With DFT (LDA), we obtain for AlB3N4 (space group Pmm2) a volume per atom of 9.7 Å3/atom.
Calculations on KCu4As2 (space group R-3m, rhombohedral) (biaxial ε∥ = +1.5%, (0001) plane) with PW91 yield a volume per atom of 18.8 Å3/atom.
With MACE-MPA-0 (machine-learned potential), we obtain for InAl3P2As2 (space group Pmm2) (+3% biaxial strain in the (010) plane) a volume per atom of 24.2 Å3/atom.
Calculations on InAlSe3 (space group R-3c, rhombohedral) with PET-OMat-S+D3(BJ) (machine-learned potential) yield a volume per atom of 22.6 Å3/atom.
Calculations on W2MoGeSi5 (space group Cm) (-1.5% uniaxial strain along [001]) with DFT (PBE) yield a volume per atom of 13.8 Å3/atom.
With DFT (PBEsol), we obtain for NiAl (space group P-6m2) a volume per atom of 12.2 Å3/atom. Experiment gives NiAl (Pm-3m) a volume of 11.96 Å³/atom (diffraction).
With PET-OMAD-S (machine-learned potential), we obtain for CdZn4Te5 (space group I-4m2, tetragonal) (ε_[001] = +0.5%, uniaxial) a volume per atom of 29.2 Å3/atom.
Calculations on Fe7Pt8Ni (space group Cmmm) with DFT (PBEsol) yield a volume per atom of 13.3 Å3/atom.
With DFT (PBE), we obtain for Ca3CdCu2O6 (space group P2/m, monoclinic) a volume per atom of 12.9 Å3/atom.
With PBE+U, we obtain for Cr2Al4O9 (space group Pbam, orthorhombic) a volume per atom of 11.0 Å3/atom.
With DFT (PBEsol), we obtain for In3GaAsSb3 (space group Cm, monoclinic) (ε_[100] = +0.75%, uniaxial) a volume per atom of 31.5 Å3/atom.
With DFT (PBE), we obtain for TaSi2CGe2 (space group P3m1, trigonal) (biaxial ε∥ = -4.5%, (0001) plane) a volume per atom of 16.9 Å3/atom.
Calculations on Al3GaO6 (space group Cm, monoclinic) (biaxial ε∥ = -1.5%, (010) plane) with DFT (r2SCAN) yield a volume per atom of 9.5 Å3/atom.
Calculations on tulameenite (FePt2Cu) with DFT (PBEsol) (remark: not the ground state) yield a volume per atom of 13.4 Å3/atom.
With DFT (LDA), we obtain for Zr3Mg (space group Pm-3n, cubic) a volume per atom of 21.3 Å3/atom.
With DFT (PBE), we obtain for Sn3C3Si2 (space group P3m1, trigonal) a volume per atom of 17.5 Å3/atom.
Calculations on Sr2TiNbO6 (space group I4/m, tetragonal) with DFT (PBE) yield a volume per atom of 12.8 Å3/atom.
Calculations on SiGe (space group R3m, rhombohedral) (biaxial ε∥ = +1.6%, (0001) plane) with DFT (PBEsol) yield a volume per atom of 22.0 Å3/atom.
Calculations on Pb2HfTiO6 (space group Pmm2, orthorhombic) (biaxial ε∥ = +0.8%, (001) plane) with DFT (PBE) yield a volume per atom of 14.0 Å3/atom.
Calculations on Co5PdNi4 (space group P3m1, trigonal) with EAM (force field) yield a volume per atom of 11.5 Å3/atom.
Calculations on CdSnS3 (space group R3m, rhombohedral) (ε_[1-100] = +3%, uniaxial) with PBE+D3(BJ) yield a volume per atom of 21.8 Å3/atom.
With SevenNet-0+D3(BJ) (machine-learned potential), we obtain for La4S5O (space group Cm, monoclinic) a volume per atom of 25.0 Å3/atom.
With DFT (LDA), we obtain for TiTaW2 (space group Pmmm, orthorhombic) a volume per atom of 15.7 Å3/atom.
With PET-OMat-S (machine-learned potential), we obtain for TiTaN2 (space group P4/mmm, tetragonal) a volume per atom of 10.3 Å3/atom.
With DFT (PBEsol), we obtain for Zr4TaNbMo2N8 (space group Fmm2, orthorhombic) (biaxial ε∥ = +3%, (001) plane) a volume per atom of 11.3 Å3/atom.
Calculations on In2O3 (space group C2/m) (+1% biaxial strain in the (100) plane) with DFT (PBEsol) yield a volume per atom of 13.4 Å3/atom. In experiments on unstrained In2O3 (R-3c), the volume is 12.61 Å³/atom (diffraction).
Calculations on Cs2PdF6 (space group Fm-3m, cubic) (ε_[111] = -2%, uniaxial) with DFT (r2SCAN) yield a volume per atom of 20.0 Å3/atom. Measurements on unstrained Cs2PdF6 (Fm-3m) find a volume of 20.25 Å³/atom (diffraction).
Calculations on SrCaMn2O6 (space group P4/mmm) with DFT (PBEsol) (remark: not the ground state) yield a volume per atom of 10.6 Å3/atom.
With DFT (PBE), we obtain for GeSi9 (space group R3m, rhombohedral) a volume per atom of 20.7 Å3/atom.
Calculations on VNbSe4 (space group Cmmm, orthorhombic) (biaxial ε∥ = -2%, (001) plane) with CHGNet 0.3.0 (machine-learned potential) yield a volume per atom of 22.5 Å3/atom.
Calculations on rock-salt BiSe with AM05 yield a volume per atom of 27.9 Å3/atom. Measurements on it find a volume of 26.87 Å³/atom (diffraction).
With PET-OMat-S (machine-learned potential), we obtain for Hf2GeSiO8 (space group I-4m2, tetragonal) a volume per atom of 11.4 Å3/atom.